RPBE predicts that the (100) surface plane of Nb2CN (space group C2/m) (t_film = 20.0 Å) has a work function Φ of 3.1 eV.
r2SCAN+rVV10 gives the (010) surface plane of NiPtGe2 (space group Pmc21) (t_film = 6.1 Å) a work function Φ of 4.8 eV.
PBE predicts that the (100) surface of NbWCr2N2 (space group P4/nmm) (4.5 Å film) (remark: doubtful) has a work function Φ of 4.3 eV.
PBEsol predicts that the (010) surface plane of titanium monosilicide (space group Cmmm) (t_film = 12.4 Å) has a work function Φ of 3.6 eV.
r2SCAN predicts that a (100) film of BaMgGe (about 12 Å thick, with In for the outermost Mg) has a work function Φ of 3.2 eV.
PBEsol gives the (100) surface of TiMnSi2 (space group Pmn21) (7.5 Å film) a work function Φ of 4.5 eV.
PBEsol predicts that the (110) surface of RuNiAl2 (space group P4/mmm) (8.4 Å film) has a work function Φ of 4.9 eV.
PBEsol predicts that the (110) surface plane of NiCoSi2 (space group Pmm2) (t_film = 6.5 Å) has a work function Φ of 4.9 eV.
PBEsol gives the (110) surface plane of AlAg2Sc (space group Fm-3m) (t_film = 9.2 Å) a work function Φ of 4.1 eV.
PBEsol predicts that the (010) surface plane of Cu5Ni (space group Cmmm) (t_film = 15.9 Å) has a work function Φ of 4.8 eV.
PBE predicts that the (10-10) surface plane of hcp gold (t_film = 20.2 Å) has a work function Φ of 5.2 eV. In experiments on Au (Fm-3m), the work function is 5.22 eV.
LDA gives a neutral Mo vacancy in a sheet of MoSe2 (36-atom cell) (remark: doubtful) a work function Φ of 5.3 eV.
LDA gives the (100) surface plane of ordered FeSe0.5Te0.5 (space group Pmmn) (t_film = 3.9 Å) a work function Φ of 4.7 eV.
PBE gives the (001) surface plane of MoW2 (space group I4/mmm) (t_film = 4.7 Å) a work function Φ of 3.4 eV.
PBE predicts that the (100) surface of GaAl (space group Aem2) (13.7 Å film) has a work function Φ of 4.1 eV.
PBEsol predicts that Se-site Sb (site 1 of 4) in a sheet of ordered Hf0.75Ti0.25Se2 (sublattice concentration 1/24) has a work function Φ of 5.3 eV.
PBE gives the (101) surface plane of CuAl2-type chromium diantimonide (space group I4/mcm) (t_film = 6.5 Å) a work function Φ of 4.5 eV.
r2SCAN gives the (100) surface plane of MoGeSi (space group Pmn21) (t_film = 5.1 Å) a work function Φ of 4.6 eV.
PBEsol predicts that the (100) surface plane of Ti5C2N3 (space group C2/m) (t_film = 13.1 Å) has a work function Φ of 3.8 eV.
PBE gives a (001) slab of Al2Cu2Pt (film thickness ca. 13 Å, Miller indices {110} in the underlying tetragonal lattice, Co substitution at the outermost Cu positions) a work function Φ of 4.2 eV.
PBEsol gives the (100) surface of Co2NiSi6 (space group I4/mmm) (3.8 Å film) a work function Φ of 4.8 eV.
PBEsol predicts that the (100) surface plane of IrWO4 (space group Cmmm) (t_film = 6.5 Å) has a work function Φ of 5.7 eV.
PBEsol gives the (110) surface plane of niobium diarsenide (space group C2/m) (t_film = 12.4 Å) a work function Φ of 5.0 eV.
LDA predicts that a nanosheet of iron selenide (space group P4/nmm) (2L) (remark: doubtful) has a work function Φ of 4.2 eV. Measurements on FeSe (P4/nmm) find a work function of 5.05 eV (on the (001) face, by laser photoemission, on a cleaved crystal).